HSE06 run on Mg3PCl3 (space group Pm-3m) finished: calculated minimum direct energy gap = 3.328 eV
SevenNet-0 (machine-learned potential) run on AlGa3N3As (space group Cm) finished: frequency of the lowest Γ-point optical mode (negative values denote imaginary frequencies) = 68.36 cm⁻¹
PET-OMAD-S (machine-learned potential) run on BeAg2PbS4 (beryllium silver lead sulfide) (space group I-4) finished: C44 = 21.68 GPa, Poisson's ratio (Voigt–Reuss–Hill average) = 0.374, vL (polycrystal) = 3.939 km s⁻¹, S-wave velocity of the polycrystalline material = 1.766 km s⁻¹, elastic Debye temperature θD = 214.2 K
PBEsol run on TiNbAl6 intermetallic (space group C2/m) finished: E_f = -0.42 eV/atom
HSE06 run on ordered Zn0.5Hg0.5S (space group Pmn2_1), ε_biax = +1.5% in the (001) plane (remark: without LO-TO splitting) finished: highest-frequency Γ mode without LO–TO splitting = 319 cm⁻¹
HISS+SOC run on Sr2Ca2Cd2As2SbP (space group Cm) finished: calculated energy band gap = 1.43 eV
r²SCAN run on Mg2SnGeO6 (space group C2/m) finished: electron band mass = 0.29 m₀
LDA run on Cs2GaScO4 (cesium gallium scandium oxide) (space group P2/m) finished: mean high-frequency relative permittivity = 4.753, n_avg (long-wavelength limit, mean over directions) = 2.180
PBEsol run on Fr2KH3 (francium potassium hydride) (space group I4/mmm) finished: electron band mass = 0.48 m₀
TPSS run on TiPd5Zn (space group P4/mmm) finished: E_f = -0.43 eV/atom
PBEsol run on BaZrN2 (barium zirconium nitride) (space group I-42d) finished: calculated energy band gap = 2.19 eV [observed: BaZrN2 (P4/nmm): band gap = 1.97 eV (polycrystal, optical absorption edge)]
PBEsol+D3(BJ)-ATM run on In2Al2NAs3 (space group P-4m2) finished: cell volume per atom = 21.4 Å³/atom
PBEsol run on Ta3Ni intermetallic (space group Pm-3n), constrained to the Ta3Pd lattice finished: net spin moment = 0.00 Bohr magnetons per atom
vdW-DF3-opt1 run on InN (space group F-43m), -4.5% biaxial strain in the (110) plane finished: elastic strain energy = 46.86 meV atom⁻¹, average in-plane stress (tensile positive) = -10.38 GPa
r2SCAN+rVV10 run on BaCrNiAs2 (space group I-4m2) (remark: doubtful) finished: cell volume per atom = 20.7 Å³/atom
PBEsol+DMFT run on YMoC2 (yttrium molybdenum carbide) (space group P6_3/mmc), constrained to the ScMoC2 lattice finished: largest long-lived d-shell local moment in the paramagnetic state = 0.063 μ_B, max. d-shell μ_inst = 1.702 μ_B, quasi-particle mass in units of the bare band mass = 1.039
r²SCAN run on ordered InP0.4As0.6 (space group I-4m2) finished: frequency of the lowest Γ-point optical mode (negative values denote imaginary frequencies) = 46.09 cm⁻¹
PBEsol run on SrPdCl6 (strontium palladium chloride) (space group R-3) finished: static dielectric constant = 8.5
HISS run on Al3N2P (space group I-4m2) finished: C33 = 192.7 GPa, C44 = 117.2 GPa, Poisson's ratio (Voigt–Reuss–Hill average) = 0.269, empirically estimated Vickers hardness = 13.39 GPa, vL (polycrystal) = 9.700 km s⁻¹, S-wave velocity of the polycrystalline material = 5.450 km s⁻¹
MACE-MPA-0 (machine-learned potential) run on In4AuSbAs4 (space group Imm2) finished: incompressibility = 52 GPa
PBEsol run on In2Al3P3As2 (space group R3m) finished: cell volume per atom = 23.3 Å³/atom
PET-OMAD-S+D3(BJ) (machine-learned potential) run on As2S3 (arsenious sulfide) (space group Pnma) finished: E_f = -0.25 eV/atom [observed: As2S3 (orpiment, P21/c): formation enthalpy = -83 kJ/mol, or -0.172 eV/atom (single crystal, 298 K)]
PBEsol run on D022 TaNi3 finished: basal-plane ρλ = 12.16 10⁻¹⁶ Ω m², product of resistivity and electron mean free path along the c direction = 15.69 10⁻¹⁶ Ω m²
LDA run on Sc6AlN7 (scandium aluminum nitride) (space group Immm), biaxially strained by +1.6% in the (001) plane, cell otherwise fixed (remark: doubtful: the gap is so narrow that the bands may be crossed or inverted) finished: calculated energy band gap = 0.06 eV